At the HSE06 level, W2TiSi2C5 (R3m) (+3% uniaxial strain along [0001]) shows a volume of 12.0 Å³/atom.

According to PBEsol, hexagonal C2Nb4SnZn (P-6m2, hexagonal) has a volume of 14.9 Å³/atom.

According to LDA, tetragonal PbS4Si (I-4, tetragonal) (in the unit cell of GeSiS4) has a calculated band gap of 0.78 eV.

As measured, In0.25Ga0.75As (alloy, F-43m) has a band gap of 1.18 eV (film, strained on GaAs, optical measurement). At the HISS level, monoclinic As4Ga3In (Cm, monoclinic) shows a calculated band gap of 1.17 eV.

According to r2SCAN, cubic CuMgPd2 (Fm-3m, cubic) has an electron-phonon coupling constant λ of 0.097 and an electrons' mean free path at 300 K of 48.47 nm.

According to vdW-DF, Pt4Zn6LiAu (I4/mmm) (remark: doubtful: it includes the strain energy of another functional's geometry) has a formation energy of -0.47 eV/atom.

In the lab, unstrained Y2O3 (Ia-3) shows a thermal conductivity of 12.8 W/(m K) (295 K) and a thermal conductivity of 12.72 W/(m K) (300 K). In the lab, unstrained Y2O3 (cubic, Ia-3) shows a thermal conductivity of 14 W/(m K) (polycrystal, 300 K). At the r2SCAN level, A-type yttria (uniaxially strained by +0.75% along [1-100]) shows a lowest optical phonon at the zone centre (negative if imaginary) of 141.0 cm⁻¹, a mean lattice thermal conductivity at 300 K of 6.048 W/(m K), a lattice thermal conductivity across the c axis at 300 K of 6.065 W/(m K), a lattice thermal conductivity along the c axis at 300 K of 6.013 W/(m K) and a mean lattice thermal conductivity at 300 K with a single isotope of each element of 6.050 W/(m K).

According to r2SCAN, tetragonal AgLaMgY (P4mm, tetragonal) has a density of states within about 0.2 eV of the Fermi level of 0.926 states/eV per atom, a mean Fermi velocity of 2.744 10⁵ m/s, a Drude plasma energy (mean over directions) of 3.123 eV, a Drude plasma energy (in the basal plane) of 3.246 eV, a Drude plasma energy (along c) of 2.864 eV and a resistivity times mean free path, ρλ (mean over directions) of 21.45 10⁻¹⁶ Ω m².

At the optB88-vdW level, hexagonal Ga5IrZr3 (P-62m, hexagonal) shows a density of states within about 0.2 eV of the Fermi level of 0.413 states/eV per atom.

At the BEEF-vdW level, Ti3Pd5 (P4/mmm) shows a density of states within about 0.2 eV of the Fermi level of 0.804 states/eV per atom.

At the r2SCAN+rVV10 level, rhombohedral barium hexafluoroplumbate (R-3m, rhombohedral) (in the unit cell of BaMoF6) shows a calculated smallest direct gap of 4.034 eV.

At the PET-OMat-S (machine-learned potential) level, triclinic Br5ClGeRbSc (P1, triclinic) shows a transverse speed of sound in a polycrystal of 1.240 km/s and an elastic Debye temperature of 124.1 K.

At the DD-PBE0 level, trigonal LiNaS4Ta2 (P-3m1, trigonal) shows a calculated band gap of 1.01 eV.

According to SevenNet-l3i5 (machine-learned potential), BaCaCdTe3 (Cmcm) has a lowest optical phonon at the zone centre (negative if imaginary) of 17.73 cm⁻¹.

At the SCAN level, trigonal Cd3La2Y (P-3m1, trigonal) shows a calculated band gap of 0.00 eV.

At the HSE12s level, hexagonal AuGaO2 (P6_3/mmc, hexagonal) shows a calculated band gap of 1.34 eV.

At the r2SCAN level, stannite Cu2MnSnSe4 (I-42m) (-1% biaxial strain in the (001) plane) (remark: without LO-TO splitting) shows a highest zone-center phonon of 232 cm-1.

According to v2-sregTM, orthorhombic Cu2HgSe2Te2Ti (Fmm2, orthorhombic) (remark: doubtful: the gap is so narrow that the bands may be crossed or inverted) has a calculated smallest direct gap of 0.263 eV.

According to r2SCAN, tetragonal Ag2GeHgTe4 (I-42m, tetragonal) has a lowest optical phonon at the zone centre (negative if imaginary) of 21.06 cm⁻¹.

At the r2SCAN level, orthorhombic CuLiMg2O8V2 (Amm2, orthorhombic) shows an electron effective mass of 3.79 m_e.

According to LDA, BSeF (R3m) has a bulk modulus of 45 GPa.

According to r2SCAN, tetragonal CuFrLiPo2 (I-4m2, tetragonal) has a density of states within about 0.4 eV of the Fermi level of 0.512 states/eV per atom and a highest zone-centre vibration of the computed cell of 339.0 cm⁻¹.

At the HISS level, tetragonal Ni6SnW (P4/mmm, tetragonal) (remark: without LO-TO splitting) shows a highest zone-center phonon of 278 cm-1.

According to r2SCAN, hexagonal Al2Ta (P6/mmm, hexagonal) has a calculated band gap of 0.00 eV.